According to HSE06, ordered Hg0.25Zn0.75S in #156 ((0001) in-plane biaxial strain of +2%, no out-of-plane cell relaxation) has a calculated lowest direct band-gap energy E_dir of 1.839 eV and a hole effective mass m_h* harmonically averaged over directions of 0.509 m₀.

According to HSE06, Sr2Cu2CdO2Se2 in #139 (lattice parameters set to Sr2Cu2ZnO2Se2 values) (remark: doubtful) has a calculated lowest direct band-gap energy E_dir of 1.756 eV.

At the MN15 level, ordered K0.5Li0.5NbS3 in #146 shows a calculated lowest direct band-gap energy E_dir of 3.645 eV.

According to HLE17, BeCdHg4Zn2Te8 in #8 (P = 4 GPa) has a calculated lowest direct band-gap energy E_dir of 0.653 eV.

At the HSE06 level, La2Hf2O5Se2 in #139 (+1.5% (001) biaxial strain) shows a calculated lowest direct band-gap energy E_dir of 2.974 eV.

According to r2SCAN50, C10H12O8 in #2 (P = 1 GPa) has a calculated lowest direct band-gap energy E_dir of 7.811 eV.

At the LDA level, NiPbH6 in #166 (+2.4% (10-10) biaxial strain) shows a calculated lowest direct band-gap energy E_dir of 2.113 eV.

At the HSE06 level, ordered Sc0.25Al0.75N in #160 (-0.75% (11-20) biaxial strain) shows a calculated lowest direct band-gap energy E_dir of 4.477 eV, a strain energy of 1.706 meV/atom and an average in-plane stress (tensile positive) of -3.071 GPa.

According to MVS, HfO2 in #205 (lattice parameters set to PtO2 values) has a calculated lowest direct band-gap energy E_dir of 5.721 eV. Experiment gives unstrained HfO2 (phase not stated) a smallest direct gap of 5.9 eV.

At the HSEsol level, BiSeBr in P3m1 shows a calculated lowest direct band-gap energy E_dir of 1.809 eV and a median energy of optical transitions of 4.429 eV. As measured, BiSeBr (Pnma) has a smallest direct gap of 1.54 eV (film, room-temperature photoluminescence peak).

According to r2SCAN, InBiTe in Pnma has a calculated lowest direct band-gap energy E_dir of 0.485 eV.

According to HSE06, Au2ScInS4 in #17 (lattice parameters set to Ag2ScInS4 values) has a calculated lowest direct band-gap energy E_dir of 2.215 eV.